{"formula": "K4CuO4", "sg": "P-1", "xc": "r2SCAN meta-GGA", "ρ [g cm⁻³]": 2.93, "cohesive energy per atom [eV per atom]": 3.20}
{"formula": "CoFeVO5", "sg": "C2/c, #15", "xc": "r2SCAN meta-GGA", "ρ [g cm⁻³]": 4.27, "energy above the lowest-energy combination of other phases [meV per atom]": 30, "cohesive energy per atom [eV per atom]": 5.45}
{"formula": "LiCo(CO3)2", "sg": "R-3, #148", "xc": "r2SCAN meta-GGA", "rigidity modulus [GPa]": 65, "elastic modulus [GPa]": 159}
{"formula": "NaAcTc2O6", "sg": "Pmma, #51", "xc": "r²SCAN+rVV10", "E_f [eV per atom]": -2.34}
{"formula": "m-lithium metazirconate", "xc": "r²SCAN0", "theoretical band gap Eg [eV]": 6.73, "experiment": "smallest direct gap 5.5 eV (powder, UV-vis diffuse reflectance)"}
{"formula": "V2Os3Si", "sg": "I4/mmm, #139", "xc": "r2SCAN meta-GGA", "magnetization M [μB per atom]": 0.00}
{"formula": "GdYB4C4", "sg": "I422", "xc": "r2SCAN meta-GGA", "E_f [eV per atom]": -0.51}
{"formula": "Ac2HfTiO6", "sg": "P2_1/c, #14", "xc": "r2SCAN meta-GGA", "atomic volume [Å³/atom]": 14.1}
{"formula": "TlLu2CuS4", "sg": "Cmcm, #63", "xc": "HSE06 hybrid DFT", "theoretical min. direct gap [eV]": 2.18}
{"formula": "YNiIn2", "sg": "Cmcm, #63", "xc": "r²SCAN+rVV10", "magnetization M [μB per atom]": 0.00}
{"formula": "LuRu2Al", "sg": "Fm-3m", "xc": "r2SCAN meta-GGA", "magnetization M [μB per atom]": 0.00}
{"formula": "BaCaPb", "sg": "Pnma", "xc": "HSE06 hybrid DFT", "theoretical band gap Eg [eV]": 0.59}
{"formula": "Be2HCl3", "sg": "C2, #5", "xc": "r²SCAN+rVV10", "magnetization M [μB per atom]": 0.00}
{"formula": "BaCuSn", "sg": "P6_3/mmc, #194", "xc": "DFT (PBE)", "ρ [g cm⁻³]": 5.77, "energy above the lowest-energy combination of other phases [meV per atom]": 95, "cohesive energy per atom [eV per atom]": 3.24, "DOS at the Fermi level [per eV per atom]": 0.88}
{"formula": "TlPb2SbO4", "sg": "Pmm2, #25", "xc": "r²SCAN+rVV10", "E_f [eV per atom]": -1.23}
{"formula": "ordered BSe0.5S0.5", "sg": "R-3m, #166", "xc": "a learned potential, Reuss's bound at 300 K, on a structure that the potential relaxed and DFT didn't", "MLIP-predicted bulk modulus (Reuss average) at 300 K [GPa]": 28.2}